Simulation summary

Compound & Space group & System & Method & Theoretical Eg [eV] & expt. \\
\hline
cubic iron disilicide & #225 & +1.5% (111) biaxial strain & HSE & 0.0 & unstrained FeSi2 (beta (orthorhombic), Cmce): band gap = 0.81 eV (single crystal, 4 K, optical transmission) \\
ZrFeNi6 & P4/mmm & - & GGA-PBEsol & 0.0 & - \\
orthorhombic Sn5Se4Te & #71 & - & SCAN & 0.0 & SnSe0.8Te0.2 (alloy, Pnma): optical gap = 0.6 eV (298 K, Te content approximately 20%, near solubility limit) \\
rhombohedral InGaPSb & #160 & - & r²SCAN & 0.0 & - \\
rhombohedral PbZnSSe & #160 & - & HSE & 0.9 & - \\
orthorhombic In6AsSb5 & #25 & same cell size and shape as Ga6AsSb5 & HSE & 1.1 & - \\
monoclinic Co2BiAsS2 & #4 & - & PBEsol+U & 0.5 & - \\
monoclinic Sb6S4Se2Te3 & #8 & - & revM11 & 4.3 & - \\